With r²SCAN, we obtain for a neutral gold antisite on the aluminum site (8-fold site) in La3Au8Al3 (P-1) (28-site supercell, all Δμ = 0 relative to the elemental phases) an E_form of 0.9 eV.
With r²SCAN+rVV10, we obtain for MnPd3Pt2 (C2) (remark: not the ground state) a net magnetization of 0.9 μB/atom.
With HSE06, we obtain for sodium on the manganese site in hexagonal Mn3Ge (P6_3/mmc) (1 of 18 replaced) an electronic density of states near the Fermi level (within about 0.4 eV) of 0.461 states/eV per atom, an electron spin polarization in an energy window around EF of -51.24 %, a net μ_spin per cell of 68.56 Bohr magnetons and a largest on-site spin moment of 4.189 Bohr magnetons.
With LDA, we obtain for a neutral tellurium antisite on the cadmium site (next to 4 Se) in CdHgSeTe (P3m1) (32-site supercell, all Δμ = 0 relative to the elemental phases) (remark: doubtful: it includes the strain energy of another functional's geometry) an E_form of 1.9 eV.
Calculations on the (10-10) surface of Mg3Y3Cu2Ga (P-62m) (6.4 Å film) with PBEsol yield an electronic density of states near the Fermi level (within about 0.2 eV) of 1.022 states/eV per atom.
Calculations on Zr4Pd2BiSb5 (I-42m) with PET-OMat-S (machine-learned potential) yield a transverse wave speed cT in a polycrystalline solid of 1.867 km/s and a Debye temperature ΘD from the average sound velocity of 219.7 K.
With PBEsol, we obtain for the SmNi2Si2 (100) surface (I4/mmm) (7.9 Å slab) an electron work function of 3.9 eV.
With r²SCAN+D3(BJ)-ATM, we obtain for the magnesium orthogermanate (001) surface (Fddd) (5.4 Å slab) a specific surface energy of 1.2 J m⁻².
With HSE06, we obtain for a neutral niobium monovacancy (12-fold site) in Nb4Ru5Ir (P-1) (30-atom supercell) an electronic density of states near the Fermi level (within about 0.4 eV) of 0.478 states/eV per atom.
Calculations on a neutral nitrogen monovacancy (next to 2 Ga, 1 Mg and 1 Sn) in MgGaSnN3 (Cc) (36-site supercell, all Δμ = 0 relative to the elemental phases) with optB88-vdW (remark: doubtful: it includes the strain energy of another functional's geometry) yield an E_form of 2.8 eV.
Calculations on nickel tantalate (P4_2/mnm) with mBEEF yield a largest on-site spin moment of 1.680 Bohr magnetons. Experiment gives it an ordered moment of 1.93 μB (tri-rutile, for Ni, 2 K, neutron powder diffraction).
With LDA, we obtain for a neutral barium monovacancy in ordered Ba0.5Sr0.5 (P6_3/mmc) (36-atom supercell, Ba-rich conditions) (remark: doubtful: it includes the strain energy of another functional's geometry) an E_form of 1.8 eV.
With r²SCAN+SOC, we obtain for the (11-20) surface of AgInSn (R3m) (5.0 Å film) an electron work function of 4.1 eV.
Calculations on the SrCaAu2Zn2 (11-20) surface (P-3m1) (4.5 Å slab) with PBEsol yield a specific surface energy of 0.8 J m⁻².
Calculations on Mg3Pb5S8 (Amm2) with r²SCAN yield a lattice parameter a of 5.821 angstrom, a lattice parameter b of 7.983 angstrom and a lattice constant c of 16.19 angstrom.
With HSE06, we obtain for a neutral silver monovacancy in PtAgF6 (P-31c) (48-atom supercell) an electronic density of states near the Fermi level (within about 0.4 eV) of 0.451 states/eV per atom.
Calculations on Sc3InTi2Zn2N2 (Fmmm) with PET-OMat-S (machine-learned potential) (remark: doubtful: the cell and its end members may not have kept one structure) yield an energy relative to the composition-weighted average of Sc2TiZnN and In2TiZnN in their P4/mmm forms of -9.488 meV/atom.
Calculations on a (0001) film of Sc4Pd2Ag (about 15 Å thick (on the ordered crystal's own axes)) with PBEsol yield an electronic density of states near the Fermi level (within about 0.2 eV) of 0.995 states/eV per atom.
With r²SCAN, we obtain for the WRh2 (101) surface (I4_1/amd) (7.6 Å slab) an electronic density of states near the Fermi level (within about 0.2 eV) of 0.815 states/eV per atom.
Calculations on NbWTe4 (Cm) with vdW-DF2 (remark: doubtful: it includes the strain energy of another functional's geometry) yield a formation energy of 0.1 eV atom⁻¹.
Calculations on a film with its surfaces parallel to the (100) planes of Co3PtPd2 (thickness ≈ 11 Å, indices referred to the ordered cell, Ni substituted for the outermost Pd) with HSE06 yield a net magnetization of 1.4 μB/atom.
Calculations on As substituting for Si in La2PdSi3 (P6/mmm) (1 in 12) with MS-B86bl (remark: doubtful: it includes the strain energy of another functional's geometry) yield a ΔE_sub of -0.4 eV.
With r²SCAN+SOC, we obtain for the Pd2B (001) surface (Pnnm) (4.7 Å slab) an electron work function of 4.8 eV.
With PET-OMAD-S (machine-learned potential), we obtain for Hf5ScAu8 (Amm2) a formation energy of -0.6 eV atom⁻¹.